Simulation summary

C14 FeBe2 (space group No. 194) / r²SCAN+DMFT at 600 K with a fixed double counting / magnetic-ion contribution to the states at the poorer edge of the DMFT gap (0 if there is no gap or a wide band sets it): 0.00 %
monoclinic Pt2V8O15 (space group No. 15) / DFT (r2SCAN) / theoretical density: 6.56 g/cm3 / energy relative to the most stable decomposition products: 269 meV per atom / cohesive energy per atom: 5.83 eV/atom
SrPb2SnTe4 (space group R-3m) / DFT (r2SCAN) / enthalpy of formation: -0.81 eV/atom
ThSe2Br2 (space group P-1) / r²SCAN+rVV10 / volume: 32.6 A^3/atom
orthorhombic Hf2Ti3Ga4 (space group No. 63) / DFT (PBEsol) / volume: 16.7 A^3/atom
Pd4Al3Ge (space group R3) / DFT (r2SCAN) / theoretical density: 8.25 g/cm3 / energy relative to the most stable decomposition products: 24 meV per atom / cohesive energy per atom: 4.66 eV/atom / D(EF): 0.20 per eV per atom
orthorhombic Zn2TeO5 (space group No. 63) / evGW0 from r²SCAN / minimum direct band gap (evGW0): 4.09 eV
orthorhombic Sm2Co2Ga (space group No. 71) / DFT (r2SCAN) / enthalpy of formation: -0.27 eV/atom
rhombohedral Hf3TiC4 (space group No. 166) / DFT (r2SCAN) / incompressibility: 246 GPa
monoclinic SrBi2O4 (space group No. 12) / DFT (r2SCAN) / enthalpy of formation: -1.85 eV/atom
tetragonal BaZrN2 (space group No. 129) / hybrid DFT (HSE06) / computed band-gap energy: 2.07 eV; vs experiment: band gap = 1.97 eV (polycrystal, optical absorption edge)
double perovskite Sr2ScTaO6 (space group No. 14) / DFT (r2SCAN) / theoretical density: 6.30 g/cm3 / energy relative to the most stable decomposition products: -76 meV per atom / cohesive energy per atom: 6.76 eV/atom